According to DFT-LDA, zinc blende GaN with Mg on 16.7% of the cation sites and Ti on 16.7% of the cation sites (stress-free, one quasi-random Ga32Mg8Ti8N48 cell) (remark: not checked against measurements) has an a-axis lattice parameter of 4.502 Å.
At the r2SCAN meta-GGA level, orthorhombic Al$_3$Zr$_2$ (Fdd2, orthorhombic) (axes c < a < b) shows an a-axis length of 9.594 Å, a length of lattice vector b of 13.949 Å and a cell parameter along the c axis of 5.565 Å. In experiments on Al3Zr2 (Fdd2), a = 9.601, b = 13.91, c = 5.578 Å (on the paper's own axes).
According to DFT-LDA, perovskite-phase SrTiO$_3$ with Nb occupying 1 of the Ti sites and N occupying 1 of the O sites in 8 formula units (lowest arrangement found, stress-free, space group P1, pseudocubic axes a ≤ b ≤ c) (remark: not checked against measurements) has a cell length a of 3.851 Å, a length of lattice vector b of 3.851 Å, a unit-cell edge length c of 3.917 Å, a V$_{cell}$/Z of 58.09 Å3, an average inter-octahedral bond angle at the shared anions of 168.9 deg and a largest absolute difference between a cell angle and 90° of 0.1 deg.
At the DFT-LDA level, anatase TiO$_2$:Sn (1 Sn_Ti per 8 f.u.) ((101) film at +2% biaxial strain, space group Cm, the ideal anatase cell's axes) (remark: not checked against measurements) shows a cell length a of 3.714 Å, a length of lattice vector b of 3.833 Å, a unit-cell edge length c of 9.799 Å, a V$_{cell}$/Z of 34.86 Å3 and a largest absolute difference between a cell angle and 90° of 1.7 deg.
At the r2SCAN+rVV10 level, layered hexagonal GaN alloyed with Zn and Mo (6.25% and 2.08% of the cation sublattice, respectively), flat layers imposed (stress-free, one quasi-random Ga44Zn3MoN48 cell) (remark: not checked against measurements) shows an a-axis lattice parameter of 3.307 Å and a cell parameter c of 4.719 Å.
At the DFT (PBEsol) level, wurtzite AlN with 25% Zn and 8.33% W on the cation sublattice (stress-free, one quasi-random Al32Zn12W4N48 cell) (remark: not checked against measurements) shows an a-axis lattice parameter of 3.177 Å and a cell parameter c of 5.085 Å.
At the r2SCAN+rVV10 level, ZrO$_2$:Ba (Pca2₁, 3.12% cation-site substitution, 1.56% of O sites vacant for charge balance) ((111) film at -1% biaxial strain, one quasi-random Zr31BaO63 cell) (remark: not checked against measurements) shows an a-axis lattice parameter of 5.268 Å, a unit-cell dimension along the b axis of 5.043 Å and a cell parameter c of 5.088 Å.
At the DFT-LDA level, HfO$_2$:Ba (Pca2₁, 3.12% cation-site substitution, 1.56% of O sites vacant for charge balance) ((001) film at -3% biaxial strain, one quasi-random Hf31BaO63 cell) (remark: not checked against measurements) shows an a-axis lattice parameter of 5.046 Å, a unit-cell dimension along the b axis of 4.829 Å and a cell parameter c of 5.133 Å.
At the r2SCAN+rVV10 level, polar orthorhombic (Pca21) ZrO2 with Gd on 6.25% of the cation sites and compensating vacancies on 1.56% of the O sites ((111) film at -1% biaxial strain, one quasi-random Zr30Gd2O63 cell) (remark: not checked against measurements) shows an a-axis lattice parameter of 5.250 Å, a unit-cell dimension along the b axis of 5.068 Å and a cell parameter c of 5.124 Å.
According to r2SCAN meta-GGA, orthorhombic AlLu$_2$Si$_2$ (Immm, orthorhombic) (axes a < b < c) has an a-axis length of 3.997 Å, a length of lattice vector b of 5.622 Å and a cell parameter along the c axis of 8.396 Å. When it is measured, a = 4.001, b = 5.662, c = 8.416 Å (single crystal, single-crystal X-ray diffraction, on the paper's own axes).
At the r2SCAN meta-GGA level, MnP-type MoAs (axes b < a < c) shows an a-axis length of 6.041 Å, a length of lattice vector b of 3.381 Å and a cell parameter along the c axis of 6.371 Å.
According to r2SCAN+rVV10, wurtzite AlN with 12.5% Ga and 12.5% Lu on the cation sublattice (stress-free, one quasi-random Al36Ga6Lu6N48 cell) (remark: not checked against measurements) has an a-axis lattice parameter of 3.187 Å and a cell parameter c of 5.069 Å.
According to DFT-LDA, sphalerite-structure Ga$_{0.75}$Sc$_{0.25}$N:La (16.7 at.% of cations) (stress-free, one quasi-random Ga28Sc12La8N48 cell) (remark: not checked against measurements) has an a-axis lattice parameter of 4.696 Å.
At the DFT-LDA level, B1-structure Al$_{0.75}$Sc$_{0.25}$N with O at an anion-site fraction of 6.25% and charge-compensating cation vacancies at a cation-site fraction of 2.08% (stress-free, one quasi-random Al35Sc12N45O3 cell) (remark: not checked against measurements) shows an a-axis lattice parameter of 4.133 Å.
According to r2SCAN+rVV10, w-AlN:Lu with Lu at 8.33% of cation sites ((0001) film at -3% biaxial strain, one quasi-random Al44Lu4N48 cell) (remark: not checked against measurements) has an a-axis lattice parameter of 3.062 Å and a cell parameter c of 5.111 Å.
According to DFT-LDA, rock salt Al0.75Sc0.25N with Zn on 4.17% of the cation sites and O on 4.17% of the anion sites (stress-free, one quasi-random Al34Sc12Zn2N46O2 cell) (remark: not checked against measurements) has an a-axis lattice parameter of 4.146 Å.
At the r2SCAN+rVV10 level, AlN in the wurtzite structure ((0001) film at -1% biaxial strain) (remark: not checked against measurements) shows an a-axis lattice parameter of 3.073 Å and a cell parameter c of 4.999 Å.
At the DFT-LDA level, layered hexagonal AlN alloyed with Zn and Si (8.33% and 8.33% of the cation sublattice, respectively), flat layers imposed (clamped to the wurtzite phase's (0001) plane at -3% biaxial strain, one quasi-random Al40Zn4Si4N48 cell) (remark: not checked against measurements) shows an a-axis lattice parameter of 2.992 Å and a cell parameter c of 4.707 Å.
At the HSE06 hybrid DFT level, Pca2₁ ZrO$_2$ with 6.25% Y on cation sites and compensating vacancies on 1.56% of O sites, dopants filling adjacent cation planes perpendicular to the b axis in turn (stress-free, Zr30Y2O63 cell) (remark: not checked against measurements) shows an a-axis lattice parameter of 5.280 Å, a unit-cell dimension along the b axis of 5.073 Å and a cell parameter c of 5.109 Å.
According to r2SCAN meta-GGA, LiPd2Tl (I4/mmm) has an a-axis length of 4.151 Å and a cell parameter along the c axis of 7.499 Å. When it is measured, a = 4.137, c = 7.318 Å (ternary variant of Al3Ti type).
According to DFT (PBEsol), ZrO$_2$:Be (Pca2₁, 3.12% cation-site substitution, 1.56% of O sites vacant for charge balance) ((111) film at 0% biaxial strain, one quasi-random Zr31BeO63 cell) (remark: not checked against measurements) has an a-axis lattice parameter of 5.260 Å, a unit-cell dimension along the b axis of 5.066 Å and a cell parameter c of 5.052 Å.
According to HSE06 hybrid DFT, wurtzite AlN with Hf on 8.33% of the cation sites and C on 8.33% of the anion sites (stress-free, one quasi-random Al44Hf4C4N44 cell) (remark: not checked against measurements) has an a-axis lattice parameter of 3.176 Å and a cell parameter c of 4.939 Å.
According to r2SCAN meta-GGA, Hf$_{0.5}$Zr$_{0.5}$O$_2$:Ga (Pca2₁, 6.25% cation-site substitution, 1.56% of O sites vacant for charge balance) (stress-free, one quasi-random Hf15Zr15Ga2O63 cell) (remark: not checked against measurements) has an a-axis lattice parameter of 5.264 Å, a unit-cell dimension along the b axis of 5.038 Å and a cell parameter c of 5.074 Å.
At the DFT (PBEsol) level, CsCl-type LiPd (Pm-3m) shows an a-axis length of 2.938 Å. In the lab, LiPd (Pm-3m) shows a = 2.986 Å (diffraction).
According to r2SCAN meta-GGA, tetragonal Al$_4$La (I4/mmm, tetragonal) has an a-axis length of 4.360 Å and a cell parameter along the c axis of 11.162 Å. When it is measured, a = 4.42, c = 10.21 Å (D1_3).
At the r2SCAN+rVV10 level, Al$_{0.75}$Sc$_{0.25}$N (wurtzite, compensated vacancies, cation sites 2.08% vacant, N sites 2.08% vacant) (stress-free, one quasi-random Al35Sc12N47 cell) shows an a-axis lattice parameter of 3.233 Å and a cell parameter c of 4.964 Å.
At the r2SCAN meta-GGA level, tetragonal PdSe (P4$_2$/m, tetragonal) shows an a-axis length of 6.788 Å and a cell parameter along the c axis of 6.961 Å. Experimentally, it has a = 6.73, c = 6.91 Å (B34).
At the r2SCAN meta-GGA level, tetragonal TaSiAs (P4/nmm, tetragonal) shows an a-axis length of 3.502 Å and a cell parameter along the c axis of 7.869 Å. When it is measured, a = 3.499, c = 7.857 Å (tetragonal).
According to r2SCAN meta-GGA, wurtzite AlN with B on 20.8% of the cation sites (stress-free, one quasi-random Al38B10N48 cell) (remark: not checked against measurements) has an a-axis lattice parameter of 2.999 Å and a cell parameter c of 4.817 Å.
At the RPBE level, CsCl-type RhY shows an a-axis length of 3.464 Å. Measurements on it find a = 3.41 Å (CsCl type, 298 K).
At the r2SCAN meta-GGA level, L10 AuCu (P4/mmm, tetragonal) (remark: the lattice has imaginary phonons at 295 K in one or more functionals) shows an a-axis length of 2.864 Å and a cell parameter along the c axis of 3.543 Å. In the lab, it shows a = 2.8, c = 3.67 Å (diffraction).
According to r2SCAN+rVV10, polar Pca21 ZrO$_2$ containing 6.25 La atoms per 100 cation sites and 1.56 compensating vacancies per 100 O sites (dopants successively filling adjacent cation sheets normal to [001]) (stress-free, Zr30La2O63 cell) (remark: not checked against measurements) has an a-axis lattice parameter of 5.285 Å, a unit-cell dimension along the b axis of 5.101 Å and a cell parameter c of 5.123 Å.